First-principles data

We ran PBE0 on YHfTaO6 (P-31c, #163) and found that its computed band gap is 6.58 eV. We ran HISS on GdCoGe3 (I4mm, #107) (lattice parameters set to LaCoGe3 values) and found that its computed band gap is 0.00 eV. When KTl2TaSe4 (I-42m, #121) is calculated with HSE06, the computed band gap is 2.74 eV. When CdMnSe2 (Cm, #8) (+1.6% (001) biaxial strain, out-of-plane dimension fixed) is calculated with r²SCAN, the computed band gap is 1.35 eV. When NbCo3 (I4/mmm, #139) is calculated with PBEsol+SOC, the computed band gap is 0.00 eV. We ran LDA on AuPbBi (P3m1, #156) ((0001) biaxial strain, ε = +2%) and found that its computed band gap is 0.00 eV. We ran PBEsol on sodium manganese(III) oxide (P-1, #2) (lattice parameters set to AgMnO2 values) and found that its computed band gap is 0.00 eV. When silicon dioxide (Ama2, #40) (pressurized to 16 GPa) is calculated with r²SCAN, the computed band gap is 7.06 eV. Measurements on SiO2 (hexagonal, P3121) at ambient pressure find a band gap of 8.9 eV (direct). We ran HSE12 on Pt2PdNi3 (P3m1, #156) and found that its computed band gap is 0.00 eV. We ran HSE06 on AgNiCuAl (Pmmm, #47) and found that its computed band gap is 0.00 eV. When Zr4SnC2Se (P-6m2, #187) ((0001) biaxial strain, ε = -0.75%) is calculated with HSE03, the computed band gap is 0.00 eV. We ran HSE06 on FePt2Ni (P4/mmm) and found that its computed band gap is 0.00 eV. When Lu3NiGa2In3 (P-62m, #189) is calculated with HSE06, the computed band gap is 0.00 eV. When Co4NiCu3 (R-3m, #166) (pressurized to 2.5 GPa) is calculated with r²SCAN, the computed band gap is 0.00 eV. We ran OFR2 on C6H2Br2N2O (P212121, #19) and found that its computed band gap is 2.09 eV. When Ru2HfVN4 (R3m, #160) (lattice parameters set to Al2HfVN4 values) is calculated with PBEsol+DMFT, the computed band gap is 0.00 eV. We ran HISS on C10H6B2F4N4 (C2/m, #12) (pressurized to 6 GPa) and found that its computed band gap is 4.94 eV. We ran PBEsol on GdAgO2 (P63/mmc, #194) and found that its computed band gap is 2.35 eV. When TlGaSTe (P3m1, #156) is calculated with r2SCAN+D3(BJ), the computed band gap is 0.00 eV. When ordered Mo0.5W0.5N2 (P-6m2, #187) ((11-20) biaxial strain, ε = +3%) is calculated with HSE06, the computed band gap is 1.36 eV. When Mg4SnO5 (I4, #79) is calculated with PBEsol, the computed band gap is 2.40 eV. When Li14MnCuO9 (P3) (+3% biaxial strain in the (0001) plane, other dimensions held) is calculated with r2SCAN+rVV10, the computed band gap is 0.00 eV. We ran r²SCAN on Ga2Al4P3Sb3 (P-4m2, #115) (P-4m2 chemical order, 22% hetero-pairs) and found that its computed band gap is 0.78 eV. When Al3HfRh8 (P3m1) is calculated with HSE06, the computed band gap is 0.00 eV. When Mg3Au2Zn (Cmmm) (-3% uniaxial strain along [010], other dimensions held) is calculated with PBEsol, the computed band gap is 0.00 eV. When Sc5GeSeS4 (C2/m, #12) is calculated with HSE06, the computed band gap is 0.00 eV. We ran GW (G₀W₀@HSE06) on Bi2Si2O7 (C2/m, #12) ((001) biaxial strain, ε = +1%) and found that its computed band gap is 4.08 eV. We ran HSE06 on scandium digermanide (Cmcm, #63) (shear strain of +1.12% between the [100] and [001] directions) and found that its computed band gap is 0.00 eV. In experiments on unstrained ScGe2 (Cmcm), the band gap is 0 eV (a metal, no gap). When Ta2TiO6 (Cm) is calculated with PBEsol+DMFT, the computed band gap is 0.00 eV. When SbGaO2Se (P4mm, #99) ((001) biaxial strain, ε = -1.5%) is calculated with HSE06, the computed band gap is 1.81 eV. When Ni3Ag6Sn2Bi (P3m1, #156) (lattice parameters set to Ni3Cu6Sn2Bi values) is calculated with PBEsol, the computed band gap is 0.00 eV. When CrIn (P4/nmm, #129) is calculated with HSE06 (remark: not the ground state; doubtful), the computed band gap is 0.00 eV.